Simulation summary

tetragonal HfNbN2 (#123) | r2SCAN meta-GGA | volume: 11.2 Å³/atom
rhombohedral Sr5Cr5O14 (#166) | r2SCAN+U | volume: 12.6 Å³/atom
tetragonal Sc2Mg2Rh (#139) | r2SCAN meta-GGA | volume: 20.6 Å³/atom
La2Si3O9 (P63/m) | r2SCAN+rVV10 | volume: 14.2 Å³/atom
cubic Fe3Si (#225) | r2SCAN meta-GGA | volume: 11.1 Å³/atom; vs experimental value: volume 11.24 Å³/atom (diffraction)
ScZr5N6 (C2/m) | r2SCAN meta-GGA | volume: 11.9 Å³/atom
Li6Mg3Ga (P21/m) | r2SCAN meta-GGA | volume: 18.7 Å³/atom
CaMg14MnO16 (P4/mmm) | r2SCAN+U | volume: 9.7 Å³/atom
rhombohedral CaGa2Sb2O7 (#155) | r2SCAN meta-GGA | volume: 15.9 Å³/atom
monoclinic Na2Ti6O13 (#12) | r2SCAN meta-GGA | volume: 12.2 Å³/atom; vs experimental value: volume 12.20 Å³/atom (diffraction)
hexagonal SmPt3H3 (#194) | HSE06+D3 | volume: 11.2 Å³/atom
monoclinic Ti5TaN6 (#12) | r2SCAN meta-GGA | volume: 9.7 Å³/atom